Computed values

compound	symmetry	system	functional	remark	result	observed
amorphous SiO2 with 4.1×10¹⁴ OH/cm²	-	tetrakis(dimethylamido)titanium adsorbed on a full inhibitor layer of acetic acid (bound by AcOH + OH* → C2H3O2* + H2O; 3.4 per nm²), less one molecule per cell,, 1.45 nm² cell	optB88-vdW//r2SCAN+rVV10	not checked against measurements; one patch of a glass that a learned potential made; the slab has a lower form	molecular adsorption energy (negative if bound) -1.09 eV	-
Cu_Hf in free-standing monolayer 1T-HfS2	-	-	hybrid DFT (HSE06)	the defect holds the carrier little better than the perfect sheet does; an unsure charge correction; such values missed their lab check	transition level above valence band (+2/+1) -0.40 eV; transition level below conduction band (+2/+1) 2.58 eV; transition level relative to the vacuum level (+2/+1) -7.45 eV	-
bare W(110)	-	reaction Hf(NO3)4 → HfN4O12* (with its ring open) at a full inhibitor layer of acetylacetone (enol) (bound by Hacac → C5H7O2* + ½ H2; 2.7 per nm²), 1.48 nm² cell, gas at 10 Pa	transition-state theory on optB88-vdW//r2SCAN+rVV10	not checked against measurements; an upper limit; with estimated vibrations	log10 of the reaction probability per collision (250 °C) 0.0	-
reaction WO2Cl2(g) + SiH4(g) → WO2(SiH3)Cl(g) + HCl(g)	-	-	PW6B95-D3(BJ)//ωB97X-D3(BJ)	not checked against measurements	activation enthalpy at 298 K (from separated reactants, singlet path) 163.9 kJ/mol	-
bimolecular oxidative-addition reaction between RhCl(PF3)2(g) and H2(g) producing RhH2Cl(PF3)2(g)	-	-	ωB97M-V//ωB97X-D3(BJ)	this method missed its lab check on activation energies	transition-state enthalpy at 298 K (relative to the separated reactants, singlet path, step 2 of 2) -43.2 kJ/mol	-
the reaction CHC(O)CH2O* + O* → CHC(O)CHO* + OH* on Cu(111)	-	-	harmonic transition-state theory on r2SCAN+rVV10//rev-vdW-DF2	the same calculation in rev-vdW-DF2 missed its lab check on barriers	log10 of the forward rate constant in s⁻¹ (200 °C, per site at unit coverages) -0.1; log10 of the forward rate constant in s⁻¹ (300 °C, per site at unit coverages) 2.3; log10 of the forward rate constant in s⁻¹ (400 °C, per site at unit coverages) 3.9; log10 of the backward rate constant in s⁻¹ (300 °C, per site at unit coverages) -0.6	-
gas-phase reaction Hf(MeCp)2Me(OMe) + HF → Hf(MeCp)2F(OMe) + CH4	-	-	ωB97M(2)//PBE0-D3(BJ)	-	reaction enthalpy at 298 K -203.5 kJ/mol	-
aqueous equilibrium [Zn(C2H5O7P2)(H2O)4]⁻ ⇌ [Zn(C2H4O7P2)(H2O)3]²⁻ + H2O + H⁺	-	ligand, in any protonation state: 1-hydroxyethane-1,1-diphosphonate	ωB97M-V/C-PCM//B3LYP-D4 with no outer waters and a literature proton hydration energy	the same calculation in ωB97M-V/SMD missed its lab check	pKa at 25 °C 12.9	-
gaseous Ni(NMe2)⁺	-	cation of: (dimethylamido)nickel	ωB97M-V//ωB97X-D3(BJ)	-	ground-state spin multiplicity 3	-
reaction Nb(CH3)3Cl2(g) + 7 SiH4(g) → NbSi2(s) + 3 SiH3CH3(g) + 2 SiH3Cl(g) + 13/2 H2(g)	-	-	ωB97M-V with measured sublimation enthalpies and rev-vdW-DF2's formation energy of the solid	this method missed its lab check	reaction enthalpy at 298 K -4.92 eV	-
β-Si3N4	P63/m	Si on N's site, charge +2, C1 but nearly C3 symmetry, atom: the defect's Si, with 1 N and 3 Si as neighbours	RPBE at r2SCAN's lattice	-	single-atom (Einstein) wavenumber (stiffest axis, with all other atoms held) 465 cm-1	-
amorphous InGaZnO4 (a-InGaZnO4)	-	O atom (neighbours Ga at 1.81 Å (which has 4 O), Ga at 1.94 Å (5 O), In at 2.07 Å (5 O)), defect-free, quenched sample 6, 1 eV broadening, energy scale calibrated to ZnO's measured peak	r2SCAN with a full core hole	such values missed their lab check; a learned potential made the glass	onset of the O K-edge absorption (where the cross-section reaches 0.25 Mb) 532.10 eV; centroid of the O K-edge absorption (over 528 to 548 eV) 539.05 eV; peak energy of the O K-edge absorption (1st of 4 peaks) 534.3 eV; peak energy of the O K-edge absorption (2nd of 4 peaks) 536.9 eV; peak energy of the O K-edge absorption (3rd of 4 peaks) 540.3 eV; peak energy of the O K-edge absorption (4th of 4 peaks) 543.4 eV	-
Ge(100)-(2×1):Cl with one Cl on each dimer atom	-	etch step (*Ge)GeCl3 + Cl(g) → *Ge• + GeCl4(g) (Cl• breaking the last Ge-Ge back bond; once the site has reacted with 2 Cl2), 1.28 nm² cell	HSE06-D3(BJ)//r2SCAN+rVV10	this method missed its lab check on barriers; includes the strain of a crowded layer; semilocal DFT tends to lower or remove radicals' barriers; without the halogen atom's spin-orbit coupling	transition-state energy (relative to the separated reactants) 0.16 eV	-
t-Hf0.5Zr0.5O2 (P42/nmc) with 3.12% N on the anion sites and 1.56% compensating O vacancies (per O site)	-	clamped to the polar phase's (001) plane at 0% biaxial strain, in its own lowest orientation, one quasi-random Hf16Zr16O61N2 cell	DFT (LDA)	not checked against measurements	shortest edge of the pseudocubic cell 4.999 Å; middle edge of the pseudocubic cell 5.021 Å; longest edge of the pseudocubic cell 5.194 Å	-
single-layer GeS with the SnS-type structure	-	at +2% strain along the zigzag axis with the other axis held, uniform polarization reversal at fixed lattice	r2SCAN+rVV10	not checked against measurements	switching barrier 568.77 meV per 4-atom cell	-
zinc-blende InP	#216	substitutional lanthanum on the indium site, neutral, 1e20 defects/cm³	HSE06 (partly with r2SCAN force constants) + T-matrix and Boltzmann transport	the same calculation in r2SCAN missed its lab check; from a small supercell, whose images affect the defect strongly	lattice thermal conductivity at 300 K (free paths limited by boundaries to 20 nm) 3.82 W/(m K); lattice thermal conductivity at 300 K (free paths limited by boundaries to 100 nm) 8.11 W/(m K); lattice thermal conductivity at 300 K (free paths limited by boundaries to 1000 nm) 14.6 W/(m K)	-
Si-N cleavage reaction in silicon nitride wet etching by aqueous OH⁻ (model cluster Si(NH2)3-NHSi(OH)3)	-	3 further explicit waters, etchant at 1 mol/L, associative path	ωB97M-V/SMD//B3LYP-D4	this method missed its lab check	Gibbs energy of the fourth intermediate relative to the separated reactants (adduct, 25 °C) 3.4 kJ/mol; Gibbs energy of the fifth transition state relative to the separated reactants (Si-N breaks, 25 °C) 4.8 kJ/mol; Gibbs energy of the product complex relative to the separated reactants (25 °C) -59.5 kJ/mol	-
Ni2NbSn	Fm-3m	-	DFT (r2SCAN)	the lattice has imaginary phonons at 295 K in one or more functionals	lattice constant a 6.149 Å	a = 6.179 Å (diffraction)
dissociative electron attachment to gas-phase NiCl2(PH3) producing NiCl2⁻ and PH3	-	-	B2GP-PLYP-D3(BJ)//ωB97X-D3(BJ)	not checked against measurements	thermochemical threshold energy at 0 K -2.58 eV	-
acetic acid adsorbed on bare cubic TaN(100), distorted	-	coverage 0.65 per nm², intact	rev-vdW-DF2	the same calculation in r2SCAN+rVV10 missed its lab check; the thin slab distorts; the surface is metastable, as it has a lower form; at best metastable, as a reacted form is lower in r2SCAN+rVV10	adsorption energy (negative if bound) -1.68 eV	-
amorphous silicon oxycarbide with 9% C and no H (modelled as Si42C10O64)	-	one HCl molecule, at one cell's lowest site, centred 3.29 Å from the nearest atom of the undisturbed glass, closest contact H to O 2.17 Å, at rest	r2SCAN+rVV10	the glass is a bond-switching model; for the intact gas, which may also react with the glass	harmonic wavenumber of the guest with the glass held still (highest mode) 2820 cm-1; harmonic wavenumber of the guest with the glass held still (2nd highest mode) 360 cm-1; harmonic wavenumber of the guest with the glass held still (3rd highest mode) 280 cm-1; harmonic wavenumber of the guest with the glass held still (4th highest mode) 80 cm-1; harmonic wavenumber of the guest with the glass held still (5th highest mode) 40 cm-1; harmonic wavenumber of the guest with the glass held still (6th highest mode) 30 cm-1	-
reaction Ru(EtCp)(dmpd)* + H* → Ru(EtCp)* + Hdmpd* on Ru(0001)	-	Hdmpd: 2,4-dimethyl-1,3-pentadiene, dmpd: 2,4-dimethylpentadienyl	r2SCAN+rVV10//rev-vdW-DF2	this method puts whole depositions too far uphill; an adsorbed state has a lower form, perhaps behind a barrier	reaction energy (each species adsorbed separately) -2.42 eV	-
splitting of the Ge–Ge bond of the SiGe model cluster GeH(SiH3)2-GeH3 in water with HF2⁻ as the etching species	-	3 further explicit waters, etchant at 1 mol/L, direct path with no adduct	ωB97M-V/C-PCM//B3LYP-D4	this method missed its lab check; ωB97M-V's barriers for Ge and SiGe are far above those from measured etch rates	Gibbs energy barrier at 25 °C (largest rise from the reactants or any minimum reached first) 163.5 kJ/mol; log10 of the Eyring rate per bond in s⁻¹ (25 °C, 1 mol/L of etchant) -15.9	-
a shorted capacitor of wurtzite AlN (0001) between NbO2-ended SrNbO3(001) electrodes	-	8 cation planes thick, cubic perovskite SrNbO3 strained to fit the film, abrupt single-domain model	r2SCAN+rVV10	the same calculation in HSE06 missed its lab check; the electrode is strained by up to 5.7%; an electrode reconstructed	electron barrier (interface that the polarization points away from) 2.44 eV; electron barrier (interface that the polarization points toward) 2.04 eV; hole barrier (interface that the polarization points away from) 2.47 eV; hole barrier (interface that the polarization points toward) 2.88 eV	-
H-terminated Si(100)-(2×1) (one H per dimer atom)	-	band of the rock of CH3 bonded to Si (the highest in wavenumber of 3 such; 3 modes per cell) at the reacting site after the step Si-H* + SiMe3(NMe2) → Si-SiMe3* + HNMe2, 1.2 nm² cell	r2SCAN+rVV10	the product may have lower forms	harmonic wavenumber of the band's lowest mode 842 cm-1; harmonic wavenumber of the band's highest mode 851 cm-1; harmonic wavenumber (as seen by a field normal to the surface) 847 cm-1; harmonic wavenumber (as seen by a field parallel to the surface) 842 cm-1	-
fluorinated β-Ga2O3(010), with 2.9 terminal F and 8.7 bridging F per nm²	-	etch step HCl(g) → Cl (on 1 Ga) + H (on 1 F) (HCl splitting its H-Cl bond, starting over Ga and O), 1.37 nm² cell	r2SCAN+rVV10	the path only exchanges a proton, and ends with the molecule whole; the surface is metastable, as it has a lower form; charges from the smooth valence density	total Bader charge of the atoms that came from the gas (at the transition state) 0.05 e; total Bader charge of the atoms that came from the gas (with the products adsorbed) 0.19 e	-
amorphous mixed oxide of indium, gallium and zinc in the atomic proportions 2:2:1	-	Ga atom (bonded to 5 O; 2.52 Å from the defect) at interstitial H (charge -1; as a hydroxyl; nearest metals Ga at 2.3 Å, In at 2.4 Å, In at 2.4 Å, Zn at 2.5 Å and Ga at 2.5 Å)	DFT (r2SCAN)	such values missed their lab check; a learned potential made the glass; it may ionize in a larger cell; metals trap two of the electrons, and in HSE06 such forms are almost never as stable as charge +1	quadrupole coupling C_Q of ⁷¹Ga 7.3 MHz; field-gradient asymmetry η 0.21	-
gaseous TaCl(OH)	-	name: chloro(hydroxo)tantalum	ωB97M-V without VV10//ωB97X-D3(BJ)	a ground state's spin is unsure	dipole moment 3.10 D	-
T-phase (P42/nmc) Hf0.5Zr0.5O2 (110) film with 4 layers of metal ions and vacuum on both sides	-	indexed on a 3.6 × 3.6 × 5.2 Å cell, Hf and Zr in alternate planes, with 2 H2O taken up on each face per 26 Å² cell	HSE06 on r2SCAN+rVV10 geometries	the same calculation in r2SCAN+rVV10 missed its lab check; the bare film was held to its symmetry	energy change from the bare film (per H2O taken up, negative if favorable) -1.761 eV	-
zeta-Nb2O5	-	substitutional phosphorus on the oxygen site, on the 4e site with 2 Nb neighbours at a mean 1.93 Å, in the growth that favours it most, with chemical potentials relative to the elements of -1 eV for P and -3.19 eV for O	r2SCAN with HSE06 band edges + a polaron self-interaction correction	not checked against measurements	formation energy with Fermi level at valence band top (charge +4) -9.12 eV	-
Ti + Ba system (two neutral atoms in free space)	-	lowest electronic state found, classical scattering by the repulsive part of the potential, Ba striking Ti at rest, by laboratory energy	scalar-relativistic r2SCAN	not checked against measurements	nuclear stopping cross section (at 387 eV) 699 eV Å²; nuclear stopping cross section (at 1161 eV) 1280 eV Å²; nuclear stopping cross section (at 3869 eV) 2200 eV Å²; nuclear stopping cross section (at 11607 eV) 3400 eV Å²	-
free-standing monolayer 1H-MoS2 with one Nb_Mo substitutional defect and one adsorbed Zr atom	-	-	rev-vdW-DF2 on r2SCAN+rVV10 geometries	not checked against measurements; assumes that the spin changes freely	barrier to pass through the sheet from where it lands 3.25 eV	-